β-Ti3Au, Ag_Au, 1 of 8 replaced; WC (remark: doubtful: it includes the strain energy of another functional's geometry); substitution energy 1.47 eV
Ag in C2/m, no. 12, (100) facet, film thickness 5.9 Å; PBE; work function 4.13 eV; vs measured: Ag (phase not stated): work function 4.43 eV (single crystal, (100) face, vacuum level relative to Fermi level)
Si2N2O in Cmc2_1, no. 36, (110) facet, film thickness 18.7 Å; HSE06@PBE; calculated smallest direct gap 5.497 eV
1T-HfSe2 in P-3m1, no. 164; rev-vdW-DF2; calculated widest gap near the Fermi level 0.369 eV; calculated gap between filled and empty levels 0.369 eV; vs measured: band gap 1.22 eV (CdI2-type layered hexagonal, single crystal, 300 K, optical absorption)
LaRu2P2 in I4/mmm, (101) surface, 3.8 Å film; r²SCAN+rVV10 (remark: doubtful: it includes the strain energy of another functional's geometry); surface energy 1.87 J/m2
La3YAl4O12 in Im-3m, no. 229; PBEsol; mean electron effective mass 0.51 m_e
InTe in P6_3/mmc, no. 194, P_Te, 1 of 16 replaced; r²SCAN+D3(BJ); lattice constant a 4.308 Å; lattice constant c 17.64 Å; mean distance from the doped site to its 3 nearest neighbours 2.537 Å; change in volume per atom -2.386 %
β-Si3N4 in P6_3/m, no. 176, (0001) facet, film thickness 4.4 Å; vdW-DF-cx; calculated band gap 1.21 eV; vs measured: bulk Si3N4 (amorphous): band gap 5.0 eV (298 K)
SnSi11 in P-4m2, no. 115; r2SCAN; lattice constant a 3.909 Å; lattice constant c 16.62 Å
cubic SrTiO3, Nb_Ti, 1 of 8 replaced; PBEsol (remark: doubtful); net spin moment of the cell 0.022 μB; largest spin moment on one atom 0.004 μB
CsBaI3 in Pnma, no. 62, (010) facet, film thickness 5.2 Å; r2SCAN; ionization energy 6.63 eV
CaCd2P2 in P-3m1, no. 164, (11-20) facet, film thickness 4.3 Å; r2SCAN; electron affinity 3.35 eV
Hf2Ta3 in C2/m, (110) surface, 8.8 Å film; LDA; density of states within about 0.2 eV of the Fermi level 1.323 states/eV per atom
WMoSTe3 in Pmn2_1, no. 31; PBE+D3(BJ) (remark: doubtful); hole mass (harmonic mean over directions) 1.302 m_e
TaSnS2Se2 in Pm, sheet, 1 layer; rev-vdW-DF2; density of states within about 0.2 eV of the Fermi level 0.393 states/eV per atom
InGa2Al3As6 in Cm, no. 8; PBEsol; formation energy -0.35 eV/atom
Sc2GaN3 in Cmc21, (100) surface, 10.7 Å film; HSE06; ionization energy 3.45 eV
ZrGe2SiO8 in Cmmm, no. 65, (100) facet, film thickness 9.3 Å; r2SCAN; electron affinity 5.68 eV
AgCuNiSn in F-43m, no. 216, (110) facet, film thickness 6.7 Å; PBE; mean distance to the nearest neighbour 2.649 Å; distance between the film's outermost nuclei 4.768 Å; shortest distance between two atoms 2.572 Å
In4Ga2P3As3 in Cm, no. 8; PET-OMat-S+D3(BJ) (machine-learned potential); formation energy -0.20 eV/atom
α-GeS, 2D sheet, layer count 5; rVV10; calculated band gap 1.44 eV; vs measured: GeS (Pnma): band gap 1.6 eV (nanostructure, 60 layers, absorption edge)
In2SeS in P-6m2, no. 187, Bi_Se, 1 of 8 replaced; PBE+D3(BJ); lattice constant a 3.935 Å; lattice constant c 16.82 Å; mean distance from the doped site to its 3 nearest neighbours 2.920 Å; change in volume per atom 1.519 %
Ga4TeSeS2 in Pm, no. 6; PBE; hole mass (harmonic mean over directions) 0.814 m_e; shear modulus (Hill average) 15.23 GPa; Young's modulus (Hill average) 39.51 GPa; highest zone-centre vibration of the computed cell 341.0 cm⁻¹; energy of mixing from Ga2SeS and Ga2TeS in the Pmn21 structure 6.282 meV/atom; Poisson's ratio (Hill average) 0.297
CdI2-type PtO2; PBE+D3(BJ); volume 11.8 Å³/atom